crystal, symmetry, expt., theory, remark, result
NbYO4, I41/amd, "NbYO4 (monoclinic fergusonite, C2/c): band gap 4.56 eV (powder, 300 K, diffuse reflectance)", HSE06, -, computed band gap 5.65 eV
CdNaCsO2, C2/m, -, PBEsol, doubtful, mean high-frequency relative permittivity 4.200; zero-frequency electronic refractive index (directional average) 2.049
Zn2Cd2MgO5, R3m, -, PBEsol, without LO-TO splitting, highest Γ-point phonon frequency 604 1/cm
In2Ga2SeS2Te, Cm, -, HSE06+D3(BJ), -, computed band gap 1.43 eV